DFT results

hybrid DFT (HSE06) run on KSnAs (space group P3m1) finished: volume = 32 Å³ per atom; vs expt.: KSnAs (P63mc): volume 31.21 Å³/atom (diffraction)
rSCAN run on CuInSe2 (space group P-4m2), +1.5% biaxial strain in the (001) plane finished: volume = 25 Å³ per atom; vs expt.: unstrained CuInSe2 (I-42d): volume 24.24 Å³/atom (diffraction)
r2SCAN+D3(BJ)-ATM run on Mg3CdTe4 (space group P-4m2) finished: volume = 34 Å³ per atom
HSE06+D3(BJ) run on 3R-TaS2 (space group R3m), +2% biaxial strain in the (0001) plane finished: volume = 19 Å³ per atom; vs expt.: unstrained TaS2 (Fmm2): volume 35.06 Å³/atom (diffraction)
MS-PBEl run on zinc-blende BeS (space group F-43m), +3% biaxial strain in the (001) plane finished: volume = 15 Å³ per atom
DFT (PBEsol) run on YCo3B2 (space group P6/mmm), pressure: 15 GPa finished: volume = 10 Å³ per atom; vs expt.: YCo3B2 (P6/mmm) at ambient pressure: volume 11.18 Å³/atom (diffraction)
DFT-LDA run on Hf2GeN (space group P6_3/mmc) finished: volume = 15 Å³ per atom
DFT (r2SCAN) run on Si2CN4 (space group Aea2) finished: lattice constant a = 5.468 Å, lattice constant b = 13.93 Å, lattice constant c = 4.850 Å, density = 2.234 g/cm³, mean distance to the nearest neighbour = 1.490 Å, shortest distance from N to its first shell of neighbours = 1.202 Å; vs expt.: a = 5.44, b = 13.58, c = 4.81 Å (powder, diffraction, on the paper's own axes)
DFT (r2SCAN) run on Na2TiSe3 (space group Imm2) finished: density = 3.032 g/cm³, mean distance to the nearest neighbour = 2.526 Å, lattice constant a = 4.166 Å, lattice constant b = 13.07 Å, lattice constant c = 6.656 Å, mean distance from the Na site to its 4 nearest neighbours = 2.874 Å
hybrid DFT (HSE06) run on Ba2AuP (space group R3m) finished: calculated band gap = 1.2 eV
DFT (r2SCAN) run on CaMg2Se3 (space group Immm) finished: static dielectric constant = 20
PET-MAD-S 1.6 (machine-learned potential) run on HgTl2SnBr4 (space group C2/m) finished: shear modulus (Hill average) = 7.71 GPa, Young's modulus (Hill average) = 19.93 GPa, Poisson's ratio (Hill average) = 0.293, longitudinal speed of sound in a polycrystal = 2.024 km/s, transverse speed of sound in a polycrystal = 1.095 km/s, elastic Debye temperature = 112.5 K